In the lab, GaSe2Tl (C2/c) shows a refractive index of 2.82 (at 1100 nm, in the basal plane, 300 K, reflection and transmission) and a refractive index of 2.9 (single crystal, at 633 nm, light polarisation listed as parallel, [001] acoustic wave). Within r²SCAN+rVV10 shifted to the HSE06 gap, GaSe2Tl [No. 140] is found to have a refractive index at 589 nm (E ⊥ c) of 3.34 and a real part of the refractive index for E ∥ c at 589 nm of 3.41. Rb2SrCuCl5 [Cmc21] was studied in r²SCAN+rVV10 shifted to the HSE06 gap, where its refractive index along the a axis at 589 nm equals 1.70, its refractive index n along [010] at λ = 589 nm equals 1.67 and its real part of the refractive index for E ∥ c at 589 nm equals 1.67. Np4O11Sc4 [No. 6] was studied in r²SCAN shifted to the HSE06 gap, where its refractive index at 589 nm at 21° to the c axis equals 2.58, its refractive index at 589 nm for light polarized at 23° to a equals 2.58 and its principal refractive index at 589 nm approximately along b* equals 2.99. H6IrNaTl2 [No. 164] was studied in r²SCAN shifted to the HSE06 gap, where its refractive index at 589 nm (E ⊥ c) equals 2.49 and its real part of the refractive index for E ∥ c at 589 nm equals 2.32.